DFT results

Formula	Symmetry	Case	Functional	Least direct gap by G0W0 from r2SCAN [eV]	Excess of the least direct gap over the band gap by G0W0 from r2SCAN [eV]	expt.
tetragonal In$_{2}$Ba$_{3}$O$_{5}$Cl$_{2}$	I4/mmm	start: r²SCAN	G0W0 from r2SCAN	4.22	0.87	-
trigonal Sr$_{2}$NaNI$_{2}$	P$\bar{3}$m1	start: r²SCAN	G0W0 from r2SCAN	3.23	0.27	-
monoclinic SnAc$_{3}$Se$_{3}$	C2	start: r²SCAN	G0W0 from r2SCAN	0.73	0.16	-
3R-molybdenum sulfide selenide	R3m	-	G0W0 from r2SCAN	1.97	0.70	-
LiSr2ReO6	I4/m	-	G0W0 from r2SCAN	3.82	0.00	-
tetragonal GeSi$_{2}$O$_{6}$	I$\bar{4}$2d	-	G0W0 from r2SCAN	9.03	0.00	-
LiYSiSe4	Ama2	-	G0W0 from r2SCAN	3.03	0.00	-
rhombohedral RbCaCl$_{3}$ (rubidium calcium chloride)	R$\bar{3}$c	start: r²SCAN	G0W0 from r2SCAN	8.64	0.02	-
pentahydrite (MgSO$_{4}$·5H$_{2}$O)	-	-	G0W0 from r2SCAN	9.46	0.07	-
YAgO2	P63/mmc	-	G0W0 from r2SCAN	4.66	0.38	-
rhombohedral SiAsH	R$\bar{3}$	start: r²SCAN	G0W0 from r2SCAN	3.48	0.27	-
IrSbP	P21/c	start: r²SCAN	G0W0 from r2SCAN	1.49	0.01	-
LuHfNbO6	Cm	-	G0W0 from r2SCAN	4.70	0.19	-
rhombohedral Sc$_{2}$CF$_{2}$	R$\bar{3}$m	start: r²SCAN	G0W0 from r2SCAN	2.56	0.45	-
tetragonal MgLi$_{2}$SiSe$_{4}$	I$\bar{4}$	start: r²SCAN	G0W0 from r2SCAN	4.84	0.02	-
Li4NbS2Cl3	P-6m2	start: r²SCAN	G0W0 from r2SCAN	1.90	0.24	-
cubic AlN (aluminum nitride)	Fm$\bar{3}$m	-	G0W0 from r2SCAN	8.00	1.11	AlN (F-43m): smallest direct gap 5.93 eV (film, spectroscopic ellipsometry)
trigonal magnesium antimonide	-	start: r²SCAN	G0W0 from r2SCAN	2.13	1.13	-
Na5AuAs2	R-3m	start: r²SCAN	G0W0 from r2SCAN	1.92	0.56	-
tetragonal VNa$_{2}$KO$_{4}$	I$\bar{4}$2m	start: r²SCAN	G0W0 from r2SCAN	6.87	0.00	-
hexagonal AcKF$_{4}$	P$\bar{6}$	-	G0W0 from r2SCAN	10.72	0.02	-
orthorhombic WNbRbO$_{6}$	Ima2	-	G0W0 from r2SCAN	4.64	0.17	-
RuAsP	Pmn21	start: r²SCAN	G0W0 from r2SCAN	1.24	0.34	-
irarsite (IrAsS)	P2$_{1}$3	start: r²SCAN	G0W0 from r2SCAN	2.74	0.58	-